Relaxed structures from a DFT study of Ta on C's site in Si2CN4 (Aea2)

They can include metastable forms and reference structures, such as a clean host or a free molecule. Learned potentials proposed many of the starting structures, and made any amorphous part.

A periodic cell (C11N48Si24Ta, charge +1), relaxed in r2SCAN with forces of up to 0.23 eV/Å left:
84
Lattice="10.9346 0 0 5.4673 -6.963 -7.2743 5.4673 6.963 -7.2743" pbc="T T T"
C 16.376 0.024 -14.306
N 19.718 -0.969 -12.482
C 19.261 0.125 -12.061
N 13.822 -1.147 -11.863
C 13.702 0.052 -11.818
N 18.874 1.208 -11.777
N 13.601 1.254 -11.697
Si 7.681 -4.087 -9.72
Si 13.099 -4.107 -9.702
Si 15.861 -2.866 -9.681
Si 10.392 -2.772 -9.689
Si 16.979 2.727 -9.728
Si 11.445 2.879 -9.693
Si 8.697 4.186 -9.674
N 16.798 1.067 -9.562
Si 14.267 4.137 -9.639
N 10.694 -1.126 -9.475
C 16.448 -0.081 -9.486
C 10.929 0.059 -9.454
N 16.119 -1.233 -9.364
N 11.153 1.242 -9.386
N 17.099 -3.81 -8.949
N 11.614 -3.735 -8.928
N 14.362 -3.28 -8.921
N 8.89 -3.155 -8.931
N 7.519 3.158 -8.935
N 12.941 3.322 -8.937
N 15.699 3.531 -8.942
N 10.224 3.835 -8.943
Si 5.913 -4.216 -7.266
Si 11.433 -4.109 -7.252
Si 14.194 -2.82 -7.266
Si 7.747 2.711 -7.274
Si 13.122 2.817 -7.297
Si 16.006 3.85 -7.28
Si 10.382 4.169 -7.266
Si 8.666 -2.866 -7.248
N 13.496 1.186 -7.151
N 16.081 -5.724 -7.104
N 13.712 -1.214 -7.071
C 8.27 -0.067 -7.054
C 13.611 -0.014 -7.132
N 8.347 1.137 -7.124
N 5.697 5.417 -7.102
Ta 15.258 6.573 -7.102
N 11.091 -5.747 -7.03
N 10.769 5.791 -6.972
N 8.206 -1.268 -6.93
N 14.415 3.705 -6.556
N 7.479 -3.903 -6.514
N 12.973 -3.804 -6.513
N 10.209 -3.154 -6.495
N 15.72 -3.089 -6.522
N 6.189 2.808 -6.504
N 11.63 3.218 -6.529
N 8.873 3.787 -6.514
Si 14.282 4.186 -4.92
Si 7.661 -4.127 -4.81
Si 13.098 -4.056 -4.833
Si 4.924 -2.791 -4.846
Si 10.378 -2.729 -4.833
Si 6.011 2.745 -4.797
Si 11.492 2.908 -4.848
Si 8.717 4.185 -4.85
N 10.778 -1.105 -4.596
C 11.029 0.077 -4.603
N 5.279 -1.176 -4.516
N 11.291 1.254 -4.546
C 5.447 0.01 -4.437
N 5.618 1.195 -4.266
N 6.129 -3.775 -4.098
N 11.59 -3.737 -4.098
N 3.405 -3.158 -4.085
N 8.84 -3.026 -4.071
N 7.515 3.198 -4.089
N 12.978 3.436 -4.094
N 4.809 3.821 -4.109
N 10.229 3.802 -4.097
N 2.64 1.244 -2.375
C 2.731 0.044 -2.284
N 7.904 1.123 -2.294
N 2.836 -1.154 -2.17
C 8.325 0.035 -2.088
N 8.825 -1.069 -1.723

A periodic cell (C11N48Si24Ta, charge -1), relaxed in r2SCAN with forces of up to 0.26 eV/Å left:
84
Lattice="10.9346 0 0 5.4673 -6.963 -7.2743 5.4673 6.963 -7.2743" pbc="T T T"
C 16.352 0.037 -14.331
Ta 10.655 -0.202 -12.937
C 19.569 0.17 -12.323
N 19.799 -1.093 -11.936
N 18.674 1 -11.92
N 13.72 -1.154 -11.844
C 13.661 0.06 -11.84
N 13.555 1.259 -11.76
Si 13.144 -4.171 -9.704
Si 7.678 -4.124 -9.696
Si 15.889 -2.864 -9.667
Si 10.421 -2.842 -9.72
Si 16.911 2.771 -9.717
Si 11.424 2.856 -9.727
Si 8.686 4.125 -9.742
Si 14.176 4.11 -9.699
C 10.927 0.001 -9.559
N 10.986 1.206 -9.617
N 10.879 -1.207 -9.516
N 16.306 -1.253 -9.391
C 16.459 -0.057 -9.442
N 16.605 1.137 -9.413
N 11.631 -3.796 -8.956
N 14.356 -3.202 -8.956
N 12.932 3.15 -8.952
N 7.475 3.193 -8.954
N 15.653 3.659 -8.961
N 10.201 3.797 -8.953
N 17.087 -3.869 -8.918
N 8.905 -3.145 -8.95
Si 11.457 -4.128 -7.276
Si 14.18 -2.841 -7.281
Si 8.771 -2.748 -7.28
Si 13.072 2.788 -7.271
Si 7.663 2.864 -7.282
Si 15.818 4.078 -7.293
Si 10.371 4.183 -7.281
Si 6.015 -4.153 -7.192
N 13.685 -1.241 -7.058
N 8.406 -1.115 -7.06
C 13.528 -0.048 -7.074
C 8.291 0.082 -7.067
N 16.119 5.696 -7.12
N 10.945 -5.723 -7.034
N 13.341 1.141 -7.039
N 8.196 1.283 -7.012
N 10.804 5.796 -7.032
N 15.718 -3.069 -6.561
N 5.772 -5.621 -6.477
N 12.985 -3.843 -6.548
N 7.556 -3.672 -6.523
N 10.289 -3.093 -6.531
N 6.135 3.105 -6.537
N 11.565 3.192 -6.523
N 14.317 3.671 -6.509
N 8.846 3.883 -6.525
Si 13.099 -4.296 -4.877
Si 7.664 -4.084 -4.869
Si 4.874 -2.828 -4.867
Si 6.02 2.762 -4.861
Si 14.24 4.2 -4.861
Si 10.417 -2.786 -4.836
Si 11.469 2.871 -4.835
Si 8.714 4.182 -4.835
C 5.416 -0.03 -4.577
C 10.968 0.039 -4.571
N 5.754 1.127 -4.565
N 5.07 -1.181 -4.524
N 10.765 -1.15 -4.549
N 11.174 1.229 -4.538
N 11.606 -3.797 -4.11
N 6.167 -3.683 -4.098
N 3.402 -3.319 -4.111
N 8.887 -3.135 -4.11
N 7.523 3.174 -4.106
N 12.961 3.307 -4.078
N 4.799 3.7 -4.1
N 10.229 3.815 -4.091
N 2.842 -1.195 -2.285
C 2.752 0.009 -2.297
N 2.687 1.216 -2.281
C 8.188 -0.034 -2.18
N 8.041 1.165 -2.174
N 8.316 -1.231 -2.143

A periodic cell (C11N48Si24Ta, charge -2, atomic moments summing to 0.6 μB), relaxed in r2SCAN with forces of up to 0.15 eV/Å left:
84
Lattice="10.9346 0 0 5.4673 -6.963 -7.2743 5.4673 6.963 -7.2743" pbc="T T T"
Ta 12.316 -0.087 -14.326
C 16.391 -0.006 -14.319
C 13.408 0.011 -12.316
N 19.333 -1.189 -11.887
C 19.155 0.005 -11.9
N 13.815 -1.115 -11.82
N 13.553 1.216 -11.846
N 18.967 1.195 -11.844
Si 7.655 -4.171 -9.682
Si 13.13 -4.161 -9.712
Si 10.4 -2.841 -9.722
Si 15.832 -2.793 -9.711
Si 11.43 2.816 -9.714
Si 16.938 2.809 -9.714
Si 14.188 4.116 -9.691
Si 8.698 4.251 -9.677
N 10.814 -1.215 -9.498
C 10.948 -0.016 -9.504
C 16.387 0.002 -9.472
N 16.71 1.16 -9.479
N 16.089 -1.159 -9.387
N 11.074 1.181 -9.44
N 11.614 -3.803 -8.95
N 17.085 -3.684 -8.965
N 8.886 -3.149 -8.966
N 7.486 3.221 -8.951
N 14.333 -3.201 -8.949
N 12.936 3.185 -8.949
N 15.667 3.664 -8.946
N 10.215 3.768 -8.95
Si 5.963 -4.097 -7.288
Si 11.458 -4.15 -7.273
Si 8.735 -2.797 -7.29
Si 14.172 -2.816 -7.282
Si 7.665 2.804 -7.29
Si 13.103 2.825 -7.276
Si 15.919 4.013 -7.262
Si 10.361 4.139 -7.283
N 13.681 -1.208 -7.058
C 8.348 0.04 -7.103
C 13.588 -0.007 -7.07
N 8.294 1.243 -7.125
N 11.071 -5.772 -7.001
N 5.607 -5.693 -7.046
N 8.441 -1.157 -7.024
N 13.478 1.194 -7.023
N 5.73 5.457 -7.005
N 10.78 5.762 -7.023
N 12.974 -3.804 -6.523
N 7.49 -3.681 -6.532
N 10.245 -3.176 -6.528
N 15.69 -3.078 -6.532
N 6.106 2.861 -6.535
N 11.585 3.178 -6.521
N 8.829 3.842 -6.539
N 14.349 3.759 -6.534
Si 7.651 -4.161 -4.873
Si 14.2 4.129 -4.861
Si 8.675 4.249 -4.853
Si 13.131 -4.137 -4.84
Si 4.906 -2.809 -4.846
Si 10.375 -2.811 -4.848
Si 6.006 2.743 -4.827
Si 11.435 2.85 -4.833
N 5.325 -1.2 -4.578
N 10.776 -1.18 -4.608
C 10.915 0.019 -4.61
N 11.047 1.218 -4.566
C 5.489 -0.016 -4.479
N 5.684 1.165 -4.321
N 6.125 -3.781 -4.108
N 11.602 -3.779 -4.113
N 3.39 -3.15 -4.09
N 8.855 -3.143 -4.105
N 7.51 3.188 -4.106
N 12.957 3.199 -4.102
N 4.778 3.747 -4.122
N 10.21 3.83 -4.116
N 3.014 -1.095 -2.174
C 8.227 -0.019 -2.172
N 2.612 1.211 -2.169
N 8.04 1.172 -2.197
N 8.405 -1.21 -2.1
C 2.437 -0.009 -1.764

A periodic cell (C11N48Si24Ta, atomic moments summing to 0.6 μB), relaxed in r2SCAN with forces of up to 0.34 eV/Å left:
84
Lattice="10.9346 0 0 5.4673 -6.963 -7.2743 5.4673 6.963 -7.2743" pbc="T T T"
C 16.361 0.026 -14.293
N 19.675 -0.978 -12.509
C 19.242 0.116 -12.074
N 13.82 -1.16 -11.838
C 13.691 0.041 -11.821
N 18.87 1.201 -11.762
N 13.584 1.245 -11.725
Si 13.115 -4.239 -9.697
Si 7.686 -4.076 -9.72
Si 15.851 -2.885 -9.676
Si 10.416 -2.785 -9.689
Si 16.962 2.723 -9.731
Si 11.443 2.882 -9.7
Si 8.691 4.186 -9.683
N 16.805 1.053 -9.587
Si 14.253 4.19 -9.637
N 10.729 -1.138 -9.453
C 16.444 -0.093 -9.497
C 10.937 0.053 -9.455
N 16.106 -1.242 -9.367
N 11.134 1.242 -9.406
N 15.676 3.507 -8.953
N 11.62 -3.766 -8.932
N 17.11 -3.803 -8.942
N 14.36 -3.318 -8.929
N 8.902 -3.15 -8.931
N 7.507 3.167 -8.943
N 12.933 3.318 -8.947
N 10.212 3.828 -8.942
Si 5.922 -4.207 -7.253
Si 11.44 -4.12 -7.256
Si 14.196 -2.838 -7.285
Si 7.728 2.736 -7.276
Si 13.116 2.811 -7.311
Si 15.989 3.89 -7.303
Si 10.377 4.168 -7.264
Si 8.685 -2.849 -7.247
C 13.565 -0.037 -7.168
N 13.431 1.161 -7.191
N 13.675 -1.237 -7.108
C 8.279 -0.043 -7.064
N 8.34 1.161 -7.133
N 5.656 5.447 -7.133
Ta 15.204 6.646 -7.132
N 11.05 -5.742 -6.99
N 16.14 -5.704 -7.01
N 10.759 5.791 -6.976
N 8.234 -1.245 -6.945
N 7.491 -3.871 -6.518
N 12.983 -3.819 -6.514
N 10.228 -3.142 -6.503
N 15.73 -3.052 -6.532
N 6.179 2.841 -6.514
N 11.627 3.219 -6.529
N 14.414 3.649 -6.545
N 8.866 3.795 -6.512
Si 4.923 -2.777 -4.85
Si 14.284 4.185 -4.934
Si 7.662 -4.122 -4.817
Si 13.097 -4.07 -4.834
Si 10.371 -2.734 -4.832
Si 6.005 2.76 -4.807
Si 11.497 2.906 -4.847
Si 8.704 4.166 -4.836
N 10.78 -1.109 -4.591
C 11.037 0.071 -4.6
N 11.32 1.245 -4.556
N 5.284 -1.174 -4.476
C 5.413 0.022 -4.442
N 5.522 1.219 -4.328
N 6.125 -3.77 -4.106
N 11.588 -3.74 -4.102
N 3.404 -3.16 -4.092
N 8.839 -3.04 -4.078
N 7.511 3.172 -4.085
N 12.978 3.445 -4.092
N 4.813 3.844 -4.112
N 10.225 3.784 -4.094
N 7.871 1.026 -2.381
N 2.649 1.251 -2.377
C 2.734 0.05 -2.291
N 2.834 -1.149 -2.183
N 8.828 -1.123 -1.677
C 8.464 0.134 -1.733

A periodic cell (C11N48Si24Ta, charge +2, atomic moments summing to 0.7 μB), relaxed in r2SCAN with forces of up to 0.30 eV/Å left:
84
Lattice="10.9346 0 0 5.4673 -6.963 -7.2743 5.4673 6.963 -7.2743" pbc="T T T"
C 16.38 0.024 -14.303
N 19.695 -0.967 -12.48
C 19.242 0.129 -12.045
N 13.814 -1.15 -11.861
C 13.706 0.05 -11.818
N 18.871 1.219 -11.78
N 13.61 1.253 -11.705
Si 7.691 -4.089 -9.727
Si 13.093 -4.103 -9.708
Si 15.861 -2.864 -9.688
Si 10.395 -2.77 -9.69
Si 16.982 2.724 -9.734
Si 11.443 2.869 -9.686
Si 8.7 4.189 -9.673
N 16.799 1.066 -9.565
Si 14.259 4.136 -9.641
N 10.69 -1.126 -9.479
C 16.454 -0.084 -9.481
C 10.933 0.056 -9.446
N 11.165 1.236 -9.367
N 16.134 -1.238 -9.348
N 17.104 -3.815 -8.952
N 11.613 -3.735 -8.929
N 14.365 -3.288 -8.926
N 8.892 -3.155 -8.933
N 7.513 3.17 -8.934
N 12.941 3.319 -8.937
N 15.698 3.532 -8.946
N 10.223 3.833 -8.944
Si 5.958 -4.184 -7.275
Si 11.426 -4.11 -7.253
Si 8.679 -2.852 -7.252
Si 14.178 -2.822 -7.28
Si 7.759 2.712 -7.279
Si 13.119 2.819 -7.3
Si 15.997 3.81 -7.29
Si 10.387 4.171 -7.267
N 16.12 -5.73 -7.055
N 13.774 -1.202 -7.064
C 8.266 -0.066 -7.055
C 13.654 -0.003 -7.116
N 8.345 1.137 -7.129
N 13.531 1.197 -7.125
N 5.601 5.447 -7.127
Ta 15.165 6.574 -7.084
N 11.1 -5.748 -7.025
N 10.777 5.79 -6.973
N 8.195 -1.266 -6.928
N 14.417 3.731 -6.561
N 7.491 -3.899 -6.513
N 12.969 -3.798 -6.515
N 15.695 -3.167 -6.517
N 10.211 -3.148 -6.495
N 6.201 2.832 -6.503
N 11.634 3.216 -6.529
N 8.875 3.793 -6.518
Si 11.491 2.904 -4.85
Si 8.721 4.185 -4.851
Si 14.282 4.185 -4.909
Si 7.668 -4.13 -4.802
Si 13.087 -4.039 -4.832
Si 4.925 -2.811 -4.833
Si 10.372 -2.72 -4.833
Si 6.014 2.742 -4.795
N 5.294 -1.189 -4.596
N 10.767 -1.101 -4.58
C 11.026 0.079 -4.593
C 5.454 -0.003 -4.49
N 11.297 1.254 -4.536
N 5.619 1.181 -4.304
N 6.13 -3.789 -4.094
N 11.582 -3.731 -4.099
N 3.403 -3.155 -4.085
N 8.834 -3.021 -4.07
N 7.519 3.192 -4.094
N 12.978 3.435 -4.097
N 4.814 3.82 -4.112
N 10.233 3.804 -4.098
N 2.64 1.244 -2.371
C 2.738 0.045 -2.283
N 7.895 1.124 -2.288
N 2.843 -1.152 -2.16
C 8.303 0.033 -2.082
N 8.798 -1.071 -1.696

A periodic cell (C11N48Si24Ta, charge -5), relaxed in r2SCAN with forces of up to 0.57 eV/Å left:
84
Lattice="10.9346 0 0 5.4673 -6.963 -7.2743 5.4673 6.963 -7.2743" pbc="T T T"
C 16.404 -0.003 -14.269
N 13.41 1.166 -11.957
N 13.722 -1.222 -11.85
N 19.395 -1.17 -11.936
C 13.566 -0.028 -11.941
C 19.243 0.026 -11.935
N 19.087 1.22 -11.856
Si 13.199 -4.362 -9.675
Si 7.686 -4.125 -9.694
Si 10.466 -2.856 -9.695
Si 15.82 -2.75 -9.729
Si 16.986 2.758 -9.726
Si 11.408 2.852 -9.696
Si 14.184 4.127 -9.695
Si 8.679 4.364 -9.675
N 10.894 -1.209 -9.481
N 15.814 -1.047 -9.523
C 10.939 -0.002 -9.504
C 16.405 0.005 -9.532
N 16.996 1.057 -9.496
N 10.983 1.205 -9.475
N 17.183 -3.404 -8.963
N 14.36 -3.238 -8.951
N 15.623 3.414 -8.961
N 11.663 -3.831 -8.93
N 8.949 -3.124 -8.945
N 12.924 3.124 -8.946
N 7.509 3.252 -8.95
N 10.211 3.826 -8.931
N 16.424 -5.548 -7.329
Si 5.983 -3.999 -7.346
Si 8.781 -2.789 -7.267
Si 14.184 -2.844 -7.296
Si 7.688 2.847 -7.298
Si 13.093 2.791 -7.267
Si 15.889 4.003 -7.342
N 16.384 5.55 -7.314
Si 11.464 -4.139 -7.244
Si 10.41 4.135 -7.245
N 13.628 -1.251 -7.084
C 13.561 -0.048 -7.084
C 8.316 0.05 -7.089
N 8.245 1.253 -7.105
N 8.386 -1.15 -7.043
N 13.493 1.153 -7.05
N 11.044 -5.763 -6.935
N 10.831 5.758 -6.936
N 13.004 -3.831 -6.516
N 7.512 -3.691 -6.529
N 10.288 -3.115 -6.488
N 15.713 -2.998 -6.527
N 6.159 2.997 -6.526
N 11.585 3.109 -6.489
N 14.36 3.694 -6.526
N 8.869 3.829 -6.516
Si 7.646 -4.127 -4.878
Si 14.226 4.125 -4.874
Si 13.162 -4.123 -4.83
Si 4.92 -2.781 -4.837
Si 10.424 -2.682 -4.75
Si 11.449 2.678 -4.75
Si 6.02 2.778 -4.835
Si 8.712 4.122 -4.83
N 5.399 -1.201 -4.512
C 5.473 -0.002 -4.516
N 5.547 1.197 -4.498
N 10.767 -1.158 -4.309
N 11.102 1.156 -4.307
N 6.119 -3.797 -4.111
N 11.625 -3.843 -4.124
N 8.882 -3.245 -4.109
N 3.408 -3.113 -4.085
N 7.532 3.112 -4.085
N 12.989 3.242 -4.108
N 4.819 3.793 -4.109
N 10.248 3.839 -4.124
C 10.938 -0.002 -3.658
N 8.324 -1.263 -2.174
N 2.978 -1.001 -2.223
N 7.994 1.011 -2.223
N 2.597 1.265 -2.164
C 2.138 0.021 -2.045
C 8.81 -0.031 -2.046
Ta 10.942 -0.014 -1.281

A periodic cell (C11N48Si24Ta, charge -4, atomic moments summing to 0.6 μB), relaxed in r2SCAN with forces of up to 0.46 eV/Å left:
84
Lattice="10.9346 0 0 5.4673 -6.963 -7.2743 5.4673 6.963 -7.2743" pbc="T T T"
C 16.409 -0.002 -14.269
N 19.383 -1.171 -11.932
C 13.579 -0.028 -11.929
C 19.242 0.026 -11.93
N 13.434 1.168 -11.937
N 19.098 1.221 -11.851
N 13.724 -1.225 -11.849
Si 13.19 -4.352 -9.668
Si 7.67 -4.099 -9.694
Si 10.465 -2.848 -9.693
Si 15.817 -2.747 -9.723
Si 16.987 2.749 -9.722
Si 11.412 2.848 -9.693
Si 14.183 4.118 -9.69
Si 8.686 4.325 -9.68
N 10.873 -1.204 -9.463
N 15.815 -1.049 -9.518
C 10.928 0.002 -9.491
C 16.405 0.003 -9.522
N 16.993 1.056 -9.483
N 10.979 1.209 -9.464
N 17.18 -3.406 -8.957
N 15.633 3.432 -8.963
N 11.659 -3.826 -8.931
N 14.363 -3.246 -8.947
N 8.95 -3.148 -8.942
N 12.927 3.123 -8.941
N 7.511 3.252 -8.944
N 10.216 3.834 -8.931
N 16.367 5.58 -7.352
N 16.423 -5.548 -7.334
Si 5.985 -3.995 -7.336
Si 8.779 -2.794 -7.264
Si 14.182 -2.844 -7.294
Si 7.693 2.844 -7.29
Si 13.103 2.789 -7.264
Si 15.894 4.017 -7.343
Si 11.468 -4.142 -7.248
Si 10.414 4.139 -7.242
N 13.639 -1.248 -7.087
C 8.307 0.043 -7.084
C 13.569 -0.046 -7.074
N 8.227 1.245 -7.091
N 8.388 -1.157 -7.044
N 13.495 1.155 -7.021
N 11.04 -5.762 -6.942
N 10.837 5.759 -6.938
N 13.003 -3.83 -6.514
N 7.516 -3.703 -6.524
N 10.288 -3.125 -6.488
N 15.712 -3.006 -6.522
N 6.166 3.027 -6.523
N 11.592 3.114 -6.485
N 14.366 3.707 -6.528
N 8.877 3.827 -6.513
Si 7.653 -4.131 -4.87
Si 14.235 4.135 -4.875
Si 13.167 -4.131 -4.833
Si 4.928 -2.784 -4.834
Si 10.429 -2.716 -4.764
Si 11.459 2.708 -4.76
Si 6.019 2.784 -4.835
Si 8.711 4.12 -4.827
N 5.382 -1.197 -4.5
C 5.463 0.002 -4.523
N 5.533 1.201 -4.516
N 10.794 -1.168 -4.367
N 11.129 1.164 -4.307
N 6.128 -3.795 -4.105
N 11.632 -3.846 -4.119
N 8.889 -3.232 -4.106
N 3.411 -3.117 -4.085
N 7.534 3.104 -4.081
N 12.999 3.238 -4.109
N 4.821 3.799 -4.106
N 10.248 3.825 -4.117
C 11.031 -0.027 -3.766
N 8.335 -1.267 -2.175
N 2.943 -1.027 -2.236
N 7.959 1.009 -2.205
C 2.151 0.005 -2.139
N 2.502 1.262 -2.149
C 8.762 -0.026 -1.997
Ta 10.904 0.029 -1.292

A periodic cell (C11N48Si24Ta, charge +2, atomic moments summing to 0.7 μB), relaxed in r2SCAN with forces of up to 0.22 eV/Å left:
84
Lattice="10.9346 0 0 5.4673 -6.963 -7.2743 5.4673 6.963 -7.2743" pbc="T T T"
C 16.188 0.149 -14.33
N 13.514 -1.053 -12.239
N 19.41 -1.098 -12.02
C 19.192 0.087 -11.975
C 13.589 0.137 -11.853
N 18.99 1.275 -11.886
N 13.619 1.302 -11.617
Si 7.647 -4.11 -9.805
Si 16.893 2.752 -9.759
Si 13.123 -4.129 -9.69
Si 10.372 -2.809 -9.732
Si 15.878 -2.843 -9.677
Si 11.387 2.846 -9.675
Si 8.637 4.157 -9.695
N 16.599 1.104 -9.586
Si 14.174 4.181 -9.646
N 10.668 -1.157 -9.51
C 16.494 -0.088 -9.476
C 10.81 0.042 -9.467
N 10.944 1.242 -9.377
N 16.405 -1.285 -9.319
N 17.071 -3.942 -8.978
N 11.61 -3.731 -8.954
N 8.867 -3.246 -8.955
N 14.347 -3.146 -8.963
N 7.463 3.123 -8.962
N 12.91 3.205 -8.956
N 15.653 3.627 -8.954
N 10.178 3.907 -8.97
Si 6.092 -4.317 -7.279
Si 11.472 -4.036 -7.273
Si 8.723 -2.816 -7.288
Si 14.25 -2.806 -7.282
Si 7.641 2.696 -7.293
Si 13.027 2.824 -7.285
Si 15.859 3.877 -7.281
Si 10.267 4.295 -7.302
N 6.499 -6.042 -7.112
N 8.296 -1.201 -7.093
C 8.308 -0.001 -7.07
N 10.157 6.012 -7.062
Ta 7.339 6.208 -7.055
N 11.166 -5.709 -6.994
N 14.052 -1.132 -7.006
C 13.651 0.013 -7.026
N 8.346 1.209 -6.993
N 13.25 1.16 -7
N 5.759 5.358 -7.008
N 11.525 3.386 -6.556
N 14.319 3.723 -6.552
N 8.686 3.93 -6.579
N 7.537 -3.775 -6.473
N 12.968 -3.678 -6.53
N 15.714 -3.425 -6.535
N 10.235 -3.11 -6.521
N 6.089 2.828 -6.529
Si 13.109 -4.073 -4.866
Si 4.927 -2.867 -4.894
Si 11.378 2.973 -4.889
Si 8.623 4.202 -4.852
Si 14.189 4.207 -4.907
Si 7.673 -4.017 -4.776
Si 10.392 -2.691 -4.845
N 5.399 -1.25 -4.822
Si 5.953 2.701 -4.804
C 10.897 0.142 -4.667
N 10.811 -1.064 -4.635
C 5.53 -0.072 -4.609
N 10.994 1.347 -4.642
N 5.671 1.102 -4.343
N 6.118 -3.802 -4.08
N 11.59 -3.716 -4.119
N 3.378 -3.065 -4.103
N 8.862 -3.013 -4.079
N 7.46 3.221 -4.094
N 12.892 3.348 -4.145
N 4.734 3.741 -4.128
N 10.157 3.943 -4.122
N 2.667 1.166 -2.628
C 2.643 0.02 -2.321
N 8.042 1.213 -2.164
C 8.242 0.026 -2.097
N 8.449 -1.16 -1.964
N 2.586 -1.159 -1.873

A periodic cell (C11N48Si24Ta, charge +1), relaxed in r2SCAN with forces of up to 0.24 eV/Å left:
84
Lattice="10.9346 0 0 5.4673 -6.963 -7.2743 5.4673 6.963 -7.2743" pbc="T T T"
C 16.477 -0.093 -14.252
C 13.578 -0.065 -11.955
N 13.43 1.128 -12.031
N 13.723 -1.26 -11.831
C 19.156 -0.028 -11.776
N 19.023 1.171 -11.79
N 19.276 -1.231 -11.686
Si 10.465 -2.976 -9.66
Si 15.83 -2.731 -9.694
Si 11.443 2.696 -9.695
Si 16.935 2.845 -9.7
Si 14.146 3.999 -9.738
Si 8.77 4.121 -9.667
Si 7.598 -4.191 -9.63
Si 13.249 -4.239 -9.649
N 11.12 1.042 -9.485
N 16.105 -1.114 -9.404
C 10.977 -0.158 -9.434
C 16.419 0.048 -9.447
N 16.742 1.202 -9.427
N 10.839 -1.357 -9.325
N 15.629 3.679 -8.964
N 11.681 -4.02 -8.938
N 17.047 -3.678 -8.915
N 8.939 -3.394 -8.915
N 14.352 -3.154 -8.905
N 12.941 3.104 -8.919
N 7.474 3.305 -8.921
N 10.24 3.668 -8.911
N 16.174 5.915 -7.694
Si 8.786 -2.812 -7.287
Si 7.646 2.862 -7.264
Si 15.866 4.275 -7.337
Si 11.519 -4.249 -7.225
Si 5.931 -3.852 -7.175
Si 14.143 -2.718 -7.236
N 8.514 -1.143 -7.214
C 8.224 0.03 -7.157
Si 13.187 2.828 -7.226
Si 10.434 4.052 -7.239
N 13.497 -1.164 -7.071
N 7.94 1.202 -7.067
C 13.596 0.039 -7.022
N 10.852 5.678 -7.042
N 11.172 -5.863 -6.867
N 13.677 1.24 -6.911
N 5.397 -5.412 -6.824
N 13.036 -3.829 -6.5
N 7.491 -3.623 -6.501
N 10.284 -3.239 -6.536
N 15.701 -2.794 -6.476
N 11.642 3.081 -6.471
N 6.167 3.337 -6.502
N 8.915 3.741 -6.493
N 14.357 3.895 -6.502
Si 7.621 -4.188 -4.888
Si 10.397 -2.886 -4.86
Si 6.02 2.823 -4.864
Si 13.177 -4.172 -4.82
Si 4.944 -2.724 -4.761
Si 11.465 2.766 -4.79
Si 8.73 4.105 -4.823
Si 14.215 4.13 -4.789
N 5.623 1.185 -4.743
N 10.669 -1.215 -4.625
C 10.853 -0.029 -4.561
C 5.48 0.011 -4.527
N 11.009 1.166 -4.373
N 5.338 -1.16 -4.247
N 6.134 -3.805 -4.082
N 11.648 -3.783 -4.099
N 8.889 -3.299 -4.12
N 3.418 -3.147 -4.066
N 7.563 3.049 -4.062
N 13.012 3.064 -4.051
N 4.804 3.735 -4.066
N 10.265 3.8 -4.079
N 8.203 -1.271 -2.365
C 8.348 -0.1 -2.216
N 3.059 -1.124 -2.126
C 2.517 -0.074 -2.047
N 8.617 1.117 -1.992
N 1.879 1.007 -1.91
Ta 10.754 0.639 -1.101

A periodic cell (C11N48Si24Ta, charge +1), relaxed in r2SCAN with forces of up to 0.45 eV/Å left:
84
Lattice="10.9346 0 0 5.4673 -6.963 -7.2743 5.4673 6.963 -7.2743" pbc="T T T"
C 16.522 -0.092 -14.299
Ta 10.729 0.503 -12.878
N 12.819 0.984 -12.226
C 13.474 -0.082 -12.092
N 19.528 1.103 -12.104
N 14.024 -1.122 -11.938
C 19.232 -0.099 -11.895
N 19.093 -1.268 -11.679
N 17.161 2.99 -11.371
Si 15.867 -2.761 -9.751
N 11.023 1.157 -9.76
Si 13.188 -4.165 -9.724
Si 7.668 -4.142 -9.661
Si 10.445 -2.877 -9.692
Si 11.456 2.818 -9.742
Si 14.203 4.095 -9.723
Si 8.734 4.16 -9.683
N 16.069 -1.088 -9.638
C 10.958 -0.044 -9.575
Si 16.925 2.845 -9.637
N 10.882 -1.24 -9.453
C 16.28 0.084 -9.466
N 16.461 1.263 -9.261
N 11.663 -3.86 -8.957
N 17.147 -3.557 -8.959
N 14.386 -3.184 -8.956
N 12.975 3.122 -8.964
N 10.249 3.741 -8.951
N 8.936 -3.194 -8.948
N 7.528 3.173 -8.947
N 15.737 3.928 -8.921
Si 11.535 -4.23 -7.28
Si 5.962 -3.86 -7.294
Si 8.817 -2.793 -7.279
Si 14.165 -2.747 -7.3
Si 7.652 2.828 -7.271
Si 13.15 2.788 -7.276
Si 10.439 4.074 -7.274
Si 15.855 4.315 -7.188
N 13.49 -1.207 -7.133
C 13.574 -0.003 -7.087
N 11.228 -5.862 -6.964
N 5.369 -5.401 -7.026
N 8.587 -1.14 -7.036
C 8.286 0.03 -7.033
N 8.001 1.201 -6.978
N 13.638 1.198 -6.99
N 10.898 5.676 -7.004
N 13.053 -3.841 -6.529
N 7.518 -3.656 -6.543
N 10.296 -3.288 -6.526
N 15.725 -2.804 -6.542
N 11.609 3.043 -6.531
N 6.152 3.254 -6.542
N 8.901 3.784 -6.544
N 14.305 3.827 -6.522
N 5.179 5.835 -6.441
Si 7.601 -4.162 -4.922
Si 13.24 -4.202 -4.866
Si 6.014 2.888 -4.876
Si 8.791 4.115 -4.878
Si 10.45 -2.997 -4.842
Si 4.917 -2.653 -4.83
Si 11.466 2.669 -4.848
Si 14.153 4.061 -4.83
C 10.916 -0.163 -4.58
N 11.076 1.036 -4.6
N 5.726 1.249 -4.624
N 10.748 -1.36 -4.506
C 5.472 0.083 -4.505
N 5.227 -1.087 -4.315
N 6.127 -3.722 -4.149
N 8.943 -3.474 -4.082
N 3.432 -3.168 -4.093
N 12.984 3.043 -4.095
N 7.51 3.289 -4.1
N 10.272 3.71 -4.123
N 4.756 3.779 -4.094
N 8.23 -1.253 -2.425
C 8.186 -0.045 -2.379
N 8.12 1.16 -2.314
N 2.905 -1.18 -2.119
C 2.681 0.007 -2.098
N 2.453 1.19 -2.011
